compound  symmetry  system  theory  remark  volume [Å³/atom]  experiment
WNi7  P-6m2  +3% uniaxial strain along [1-100]  EAM (force field)  -  11.6  -
C18H10Cl2Sb2  P21/c  -  rVV10  -  13.2  -
MoPt3  Pm-3m  -0.75% biaxial strain in the (001) plane  HSE06  doubtful  15.2  -
FeCoPd6  P4/mmm  -1.5% biaxial strain in the (001) plane  rVV10  -  14.7  -
Au6InAl  P4/mmm  -  PBEsol  -  17.2  -
K4Sn4As2SbP  Cm  -  PET-OMat-S (machine-learned potential)  -  33.5  -
SnPt2SSe5  P3m1  -  r²SCAN+D3(BJ)  -  22.3  -
GeSi7  R-3m  -  vdW-DF3-opt2  -  22.2  -
Y3GaAl3P7  R3m  -  PET-MAD-S 1.6 (machine-learned potential)  -  24.8  -
Ge2Bi2Te5  P1  P1 order with 61% unlike pairs  HSE06  -  33.1  -
ZnMoCl6  R-3  -  r2SCAN  -  22.2  -
Ta2Co2Al  P4/mbm  -1.5% biaxial strain in the (001) plane  PET-OMat-S (machine-learned potential)  -  14.4  -
BaSiN2  I-42d  -  PBEsol  -  14.2  BaSiN2 (Cmce): volume = 15.09 Å³/atom (150 K, diffraction)
HfPtO4  Cmmm  started as Cmmm  SevenNet-0+D3(BJ) (machine-learned potential)  -  11.9  -
Cs3BiO4  Imm2  -  r2SCAN  -  27.8  -
YScO4  Cm  -0.5% biaxial strain in the (001) plane  SevenNet-0 (machine-learned potential)  -  12.0  -
TlAu2Sb  P4/mmm  -  optB88-vdW  -  25.0  -
Nb2TaMo6  C2/m  -1.5% uniaxial strain along [100]  PBEsol  -  15.9  -
AgHBr2  I4/mcm  -  SG4  -  19.5  -
VAu3  P63/mmc  -  HSE06  not the ground state  17.3  -
CoNiW2P4  P-3m1  at 1.5 GPa  PBEsol  -  13.0  -
BaAl2SnO6  P4/mmm  at 4 GPa  PET-OMat-S (machine-learned potential)  -  10.9  -
C14H20MnN2O10  P-1  -  vdW-DF2  -  9.4  volume = 9.37 Å³/atom (295 K, diffraction)
zinc orthogermanate (Zn2GeO4)  I-42d  -  r2SCAN  -  12.1  Zn2GeO4 (R-3): volume = 13.41 Å³/atom (diffraction)